DFT results

Compound  Space group  Case  Theory  Remark  Result  experiment
zinc metasilicate (ZnSiO3)  R32  +4.5% uniaxial strain along [11-20]  HSE06@PBE  -  computed minimum direct band gap 5.450 eV  -
Zn4Sn2SiGeO12  R3  at 10 GPa  r²SCAN  -  volume per atom 9.7 Å3/atom  -
ordered Zr0.75Ti0.25O2  P-43m  -  GGA-PBEsol  -  volume per atom 10.8 Å3/atom  -
MgSnS2  P4/nmm  at 2 GPa  rVV10  -  reciprocal of the direction-averaged inverse hole effective mass 0.936 m_e  -
ordered In0.5Ga0.5As  R-3m  -  PBE+D4  -  DOS near EF (about ±0.2 eV) 0.548 states/eV per atom; ⟨vF⟩ 7.795 10⁵ m/s  -
SnMoS4  Cm  -  PBE+D3(BJ)  -  DOS near EF (about ±0.2 eV) 0.335 states/eV per atom  -
MgSnO3  R3m  -  rev-vdW-DF2  without LO-TO splitting  highest Γ-point phonon frequency 693 cm^-1  -
silver indium tungstate (AgInW2O8)  P2  -  HSE  -  computed minimum direct band gap 2.553 eV  AgInW2O8 (P2/c): band gap = 3.12 eV (nanostructure, UV-vis diffuse reflectance)
Pt2AuAg  C2/m  +1.12% shear strain between [100] and [010]  EAM (force field)  -  energy difference ΔE with respect to the unstrained lattice 0.215 meV/atom; shear stress τ 0.396 GPa  -
Sr2ZrSnO6  P4/m  +1% biaxial strain in the (110) plane  GGA-PBE  -  computed minimum direct band gap 3.817 eV  -
LiCaSnNbO6  F-43m  -  GGA-PBEsol  -  min. optical phonon freq. at Γ (imag. as negative) -209.3 cm^-1  -
ordered Ge0.25Si0.75O2  C2  -  MACE-MPA-0 (machine-learned potential)  -  volume per atom 15.7 Å3/atom  -
Bi3SbTe6  Pm  -2.4% uniaxial strain along [100]  r2SCAN+D3(BJ)  -  computed band-gap energy 0.60 eV  -
Sc3MnGe3  Pnma  -  GGA-PBE  -  E_form -0.68 eV per atom  -
CaCdZn6S8  P-42m  -  SevenNet-0 (machine-learned potential)  -  C44 26.29 GPa; Poisson's ratio from the Hill-averaged bulk and shear moduli 0.350; polycrystalline longitudinal sound velocity 4.918 km s⁻¹; speed of sound (shear waves, polycrystal) 2.360 km s⁻¹; Debye temperature from elastic constants 281.1 K  -
TiNiSi  F-43m  -  MACE-MPA-0 (machine-learned potential)  -  Voigt–Reuss–Hill shear modulus 70.73 GPa; modulus of elasticity (Hill average) 182.0 GPa; C11 221.0 GPa; C12 102.5 GPa; C44 79.65 GPa; Poisson's ratio from the Hill-averaged bulk and shear moduli 0.286  -